Computed values

Formula; Space group; Case; experimental value; Functional; Remark; Result
theta-alumina; -; Ge-on-Al substitution (4-fold site), 12.5% Ge doping; -; PBE+D3(BJ); -; "total spin magnetic moment of the cell 0.975 Bohr magnetons; largest local magnetic moment (spin contribution) 0.338 Bohr magnetons"
Li2SnN2; P-3m1; -; -; PBEsol; -; calculated band gap Eg 2.05 eV
BiSb3Se2Te4; P1; neutral Se vacancy defect (next to 1 Bi and 5 Sb), 30-atom supercell, referenced to the pure elements; -; PBE+D3(BJ); -; defect formation energy 2.00 eV
3C-silicon carbide; F-43m; (110)-oriented surface, film thickness: 15.4 Å, termination: H; -; rSCAN; doubtful: it includes the strain energy of another functional's geometry; surface energy referenced to the bulk and molecular H2 -0.087 J m⁻²
wurtzite cadmium oxide; P63mc; (11-20)-oriented surface, 7.3 Å slab; -; PBEsol; -; ionization energy 5.96 eV
TiZrPTe2; R3m; sheet, 2 layers; -; PBE+D3(BJ); -; vacuum work function 5.00 eV
La-Cu compound LaCu2; P6/mmm; (11-20)-oriented surface, 8.5 Å slab; -; PBEsol; -; density of states within about 0.2 eV of the Fermi energy 0.852 states/eV per atom
potassium hexafluoroniobate (KNbF6); P42/mcm; Mo-on-Nb substitution, 1 out of 4; -; r²SCAN; -; "total spin magnetic moment of the cell 1 Bohr magnetons; largest local magnetic moment (spin contribution) 0.530 Bohr magnetons"
silver diphosphide (AgP2); P21/c; (001)-oriented surface, 14.2 Å slab; -; PBE; -; ionization energy 5.23 eV
bismuth ruthenate (Bi2Ru2O7); I41/amd; neutral H interstitial, 44-atom supercell, referenced to the pure elements; -; r²SCAN; doubtful; defect formation energy 0.31 eV
Ni-Cu-Al compound Ni2CuAl3; Cmmm; (010)-oriented surface, 18.4 Å slab; -; PBEsol; -; "average nearest-neighbor distance 2.470 angstrom; z_max − z_min of the slab's atomic positions 16.70 angstrom; shortest interatomic distance 2.406 angstrom"
YAlSi; Cmcm; -; a = 3.995, b = 10.298, c = 5.708 Å (diffraction, on the paper's own axes); r²SCAN; -; "unit-cell parameter a 3.983 angstrom; b 10.34 angstrom; lattice parameter c 5.706 angstrom"
monoclinic HfO2; P21/c; (010) surface, 7.8 Å film; HfO2 (phase not stated): electron affinity 2.7 eV; RPBE; -; electron affinity 1.81 eV
ordered In0.5Al0.5N; P3m1; Cd-on-Al substitution (site 2 of 2), 1 out of 8; -; BLYP+D3; doubtful; "total spin magnetic moment of the cell 0.000 Bohr magnetons; largest local magnetic moment (spin contribution) 0.000 Bohr magnetons"
Ti-W compound TiW; Cmmm; (100)-oriented surface, 11.0 Å slab; -; rev-vdW-DF2; -; vacuum work function 3.76 eV
bismuth selenoiodide (BiSeI); Pnma; (010)-oriented surface, 8.4 Å slab; bulk BiSeI (Pnma): optical gap 1.28 eV (optical absorption); r²SCAN; -; calculated band gap Eg 2.00 eV
Al3PAsSb; P3m1; -; -; r²SCAN; -; "unit-cell parameter a 4.081 angstrom; lattice parameter c 10.04 angstrom"
InGa2P2As; Imm2; -; -; PET-MAD-S 1.6 (machine-learned potential); -; bulk modulus B 68 GPa
Mo-Ni compound MoNi; -; (101)-oriented slab, ≈11-Å-thick layer, film plane {111} in the underlying cubic frame, outermost Ni exchanged for Co; -; PBEsol; -; vacuum work function 5.10 eV
ordered Mg0.5Cd0.5Se; I-42d; (110)-oriented surface, 17.0 Å slab; -; PBE0@PBE; -; electron affinity 3.62 eV
TeS3; Im-3m; (111) surface, 6.4 Å film; -; PBE; -; "average nearest-neighbor distance 2.372 angstrom; z_max − z_min of the slab's atomic positions 4.933 angstrom; shortest interatomic distance 2.266 angstrom"
calcium nickel phosphide CaNi2P2; I4/mmm; -; -; PBEsol; -; cell volume per atom 13.8 Å³ per atom
AlBN2; Pmc21; (010)-oriented surface, 5.0 Å slab; -; PBEsol; -; electron affinity 4.11 eV
Zn5S2Se2Te; Imm2; (010)-oriented surface, 4.0 Å slab; -; PBEsol; -; electron affinity 3.33 eV
ScAuGe; P63mc; -; volume 18.34 Å³/atom (diffraction); SevenNet-0 (machine-learned potential); -; cell volume per atom 19.1 Å³ per atom
rhodium aluminide (RhAl); R-3m; -; -; PBE; -; "orientationally averaged unscreened plasma frequency 4.827 eV; in-plane Drude plasma frequency 4.818 eV; Drude plasma energy ħω_p along the c axis 4.846 eV; ⟨ρλ⟩ (orientational average) 17.19 10⁻¹⁶ Ω m²; basal-plane ρλ 17.21 10⁻¹⁶ Ω m²; out-of-plane (c-axis) ρλ product 17.16 10⁻¹⁶ Ω m²"
copper indium oxide (CuInO2); P3m1; (11-20)-oriented surface, 3.5 Å slab; -; PBE; -; electron affinity 4.17 eV
ScTiC2; R-3m; -; -; PBEsol; -; formation enthalpy -0.57 eV/atom
zinc blende gallium arsenide; -; (110)-oriented surface, 4.0 Å slab; bulk GaAs (F-43m): band gap 1.42 eV (300 K, bulk); SCAN; -; calculated band gap Eg 1.76 eV
ThCr4Al8; I4/mmm; -; -; r²SCAN; -; "density of states within about 0.4 eV of the Fermi energy 0.562 states/eV per atom; spin polarization near the Fermi level -13.21 %; largest local magnetic moment (spin contribution) 1.143 Bohr magnetons"
Sc2InN3; I4/mmm; Ca substituting for Sc, 1 in 10; -; PBEsol; -; "calculated width of the largest electronic gap close to EF 0.674 eV; calculated energy of the lowest unoccupied state relative to the highest occupied state 0.000 eV"
mercury telluride (HgTe); P3221; -; HgTe (F-43m): band gap 0.0 eV (300 K); WC; -; calculated band gap Eg 0.67 eV